DFT results

At the MACE-MPA-0 (machine-learned potential) level, tungsten mononitride (space group P63/mmc, #194) shows a K_0 of 514 GPa. Experimentally, WN (P-6m2) has a bulk modulus of 383 GPa.
At the MACE-MPA-0 (machine-learned potential) level, Pb5S2Se3 (space group C2/m, #12) shows a K_0 of 46 GPa.
At the GFN1-xTB (tight binding) level, SnSi11 (space group R3, #146) (using the GeSi11 cell parameters) shows a K_0 of 92 GPa.
At the r²SCAN level, antiperovskite Fe3GaC (remark: doubtful) shows a K_0 of 177 GPa.
According to PBEsol, PdZnAl (space group F-43m) has a K_0 of 112 GPa.
At the PBE level, vanadium monoboride (space group Fm-3m, #225) shows a K_0 of 233 GPa.
According to PBEsol, TiSiC2 (space group P3m1) has a K_0 of 191 GPa.
According to SevenNet-l3i5 (machine-learned potential), Sr3Si2Sb4 (space group C2/c) has a K_0 of 30 GPa.
At the PET-OMat-S (machine-learned potential) level, Ge3Sb4 (space group P63/m, #176) shows a K_0 of 26 GPa.
At the PBEsol level, hexagonal lithium antimonide shows a K_0 of 30 GPa.
At the PBEsol level, Pt2Sn3 (space group P63/mmc, #194) shows a K_0 of 120 GPa.
At the MACE-MPA-0 (machine-learned potential) level, TaNb2CN2 (space group P3m1, #156) shows a K_0 of 339 GPa.
According to PET-OMAD-S (machine-learned potential), Al5GaN6 (space group P4/mmm, #123) has a K_0 of 255 GPa.
At the PBEsol level, Li2RuAl (space group F-43m) shows a K_0 of 90 GPa.
At the PBE level, Zn4SSe2Te (space group I-4, #82) shows a K_0 of 55 GPa.
At the MACE-MPA-0 (machine-learned potential) level, Fe3Ni5Zn2 (space group P4/mmm, #123) shows a K_0 of 162 GPa.